DFT results

At the RPBE level, SrCaAl₄Si₄ (space group P2/m) shows an average volume per atom of 22.4 Å3/atom. According to PET-OMat-S (machine-learned potential), BaCaH₄ (space group Pmn2₁) has a Hill-averaged shear modulus G_H of 19.82 GPa, a Hill-averaged Young's modulus of 49.28 GPa, a polycrystalline Poisson's ratio ν (Hill average) of 0.243, a polycrystalline longitudinal elastic wave velocity v_l of 4.231 km s⁻¹, a shear sound speed (polycrystalline) of 2.464 km s⁻¹ and an elastic-constant Debye temperature T_D of 327.2 K. At the GGA-PBE level, KSrCO3F (space group P-6m2) (-1% biaxial strain in the (0001) plane) shows an a-axis lattice constant of 5.274 Å, a unit cell dimension c of 4.785 Å, a mass per unit volume of 2.964 g/cm³, a nearest-neighbor distance averaged over all atoms of 1.850 Å, a shortest Sr–neighbor distance in the first coordination shell of 2.392 Å and a maximum distance from Sr to its first-shell neighbors of 2.646 Å. As measured, unstrained KSrCO3F (P-6m2) has a = 5.26, c = 4.696 Å. At the r2SCAN meta-GGA level, NbMo₂N₃ (space group P6̄m2) ((101̄0) biaxial strain, ε_∥ = +1%, ε_⊥ = 0) shows a calculated E_gap of 0.00 eV. According to HSE06@PBE, KLiNb2S6 (space group R32) (remark: doubtful: the gap is so narrow that the bands may be crossed or inverted) has a calculated minimum direct band gap of 0.032 eV. According to GFN1-xTB (tight binding), w-indium mononitride (-1.5% uniaxial deformation along [0001]) (remark: without LO-TO splitting) has a top zone-centre optical mode of 434 cm⁻¹. When InN (F-43m) is measured, the highest zone-centre phonon is 457 cm⁻¹ (film, Raman scattering). At the r2SCAN meta-GGA level, Hf2Zr3C5 (space group R-3m) shows a mass per unit volume of 8.944 g/cm³, a nearest-neighbor distance averaged over all atoms of 2.335 Å, an a-axis lattice constant of 3.310 Å, a unit cell dimension c of 40.54 Å and a mean distance d_avg of the 6 nearest atoms from the Zr site of 2.351 Å. According to SevenNet-0 (machine-learned potential), Ba2MnCoO6 (space group P4/mmm) has a lowest zone-centre optic mode frequency (negative when imaginary) of -106.3 cm⁻¹. According to GGA-PBE, thortveitite-type indium digermanate (space group C2/m) has an average volume per atom of 13.4 Å3/atom. Experiment gives In2Ge2O7 (C2/m) a volume of 12.73 Å³/atom (300 K, diffraction). According to GGA-PBEsol, TaNb₂C₃ (space group Immm) (-0.75% uniaxial deformation along [001]) has an average volume per atom of 10.9 Å3/atom. According to MACE-MPA-0+D3(BJ) (machine-learned potential), Y2TaNbO8 (space group P2) has an average volume per atom of 12.5 Å3/atom. At the DFT-LDA level, a 2D slab of Ge₂PBr shows an ionisation energy of 5.73 eV. At the PET-OMat-S (machine-learned potential) level, NiFe (space group Pmmn) (+2% biaxial strain in the (001) plane, other dimensions held) shows an E_strained − E_unstrained of 10.52 meV per atom and an average in-plane normal stress (+ tensile, − compressive) of 7.213 GPa. According to r2SCAN meta-GGA, Co3NiSi4 (space group P21) (+4.5% biaxial strain in the (100) plane) (remark: doubtful: the average over energy may be far from the value at the Fermi level itself, and can even change the other way) has a near-Fermi-level density of states (DOS, window half-width ≈ 0.4 eV) of 0.386 states/eV per atom. At the PET-OMAD-S (machine-learned potential) level, BN (boron nitride) (space group P6̄m2) (remark: doubtful: it includes the strain energy of another functional's geometry) shows an energy relative to the P63/mmc phase of -5.34 meV per atom. At the GGA-PBEsol level, FeSi-type ruthenium monosilicide (space group P2₁3) ((001) biaxial strain, ε_∥ = +1.5%, ε_⊥ = 0) shows a lowest zone-centre optic mode frequency (negative when imaginary) of 159.2 cm⁻¹. According to PBE+U, KMnP₃O₉ (space group P6̄c2) has an a-axis lattice constant of 6.805 Å and a unit cell dimension c of 10.14 Å. In experiments on it, a = 6.686, c = 9.958 Å (benitoite type). At the GGA-PBE level, Ni₂AsSb (space group P6̄m2) (+1.5% uniaxial deformation along [112̄0]) shows a calculated E_gap of 0.00 eV. According to PET-OMat-S (machine-learned potential), TaNb₂TiCo₈ (space group P3m1) (+0.5% uniaxial deformation along [0001]) has an average volume per atom of 12.6 Å3/atom. At the MACE-MPA-0 (machine-learned potential) level, Nb₂MoVO₈ (space group Pm) (+1% uniaxial deformation along [100]) (remark: doubtful: it relaxed to a cell whose proportions differ from the given one's by over 8%) shows an average volume per atom of 12.3 Å3/atom. At the rev-vdW-DF2 level, Ge2Bi2Te5 (space group R3m) (-0.5% biaxial strain in the (0001) plane) shows an average volume per atom of 31.6 Å3/atom. According to revPBE+D3(BJ), Ge₂CO₂ (space group I4̄m2) has an average volume per atom of 12.0 Å3/atom. According to GW (G0W0@PBE), InGaN₂ (space group P3m1) has a calculated E_gap of 0.90 eV. In experiments on In0.5Ga0.5N (alloy, wurtzite, P63mc), the band gap is 1.75 eV (film, 295 K, optical absorption). At the GGA-PBEsol level, La₂CoSnO₆ (space group Fm3̄m) shows a calculated E_gap of 0.00 eV. At the GGA-PBEsol level, InGaAl2P4 (space group R3m) (-2% biaxial strain in the (0001) plane) shows an a-axis lattice constant of 3.853 Å, a unit cell dimension c of 39.05 Å, a mass per unit volume of 3.596 g/cm³, a nearest-neighbor distance averaged over all atoms of 2.369 Å, a shortest Al–neighbor distance in the first coordination shell of 2.348 Å and a maximum distance from Al to its first-shell neighbors of 2.364 Å. At the GLLB-SC level, InGaAlN₃ (space group P3m1) ((0001) biaxial strain, ε = -1.5%) shows a calculated minimum direct band gap of 1.551 eV. According to GGA-PBE, Ti₂Cr₂AlN₃ (space group P6₃mc) ((0001) biaxial strain, ε_∥ = -4.5%, ε_⊥ = 0) (remark: doubtful: a reported test of magnetic order or of stability may not show what is said of it) has a total magnetic moment per atom of 0.38 Bohr magnetons per atom. At the GGA-PBE level, cubic disilver oxide shows a polycrystalline longitudinal elastic wave velocity v_l of 3.238 km s⁻¹, a shear sound speed (polycrystalline) of 0.483 km s⁻¹ and an elastic-constant Debye temperature T_D of 62.16 K. Experiment gives it a Debye temperature of 90 K. At the GGA-PBEsol level, Pb₂CGe (space group P4̄m2) (remark: without LO-TO splitting) shows a top zone-centre optical mode of 429 cm⁻¹. According to GGA-PBEsol, AlB4N5 (space group R3m) has a calculated minimum direct band gap of 3.769 eV. According to GGA-PBE, a 2D slab of HfBiCl (biaxial strain ε_∥ = +1%) has a nearest-neighbor distance averaged over all atoms of 2.795 Å, a z_max − z_min of the atomic positions of 4.205 Å, a shortest Hf–neighbor distance in the first coordination shell of 2.620 Å and a maximum distance from Hf to its first-shell neighbors of 2.620 Å. According to PET-OMAD-S (machine-learned potential), K₂Si₂O₅ (dipotassium disilicate) (space group I4₁/a) ((110) biaxial strain, ε = -1%) has an E_strained − E_unstrained of 0.632 meV per atom and an average in-plane normal stress (+ tensile, − compressive) of -0.542 GPa.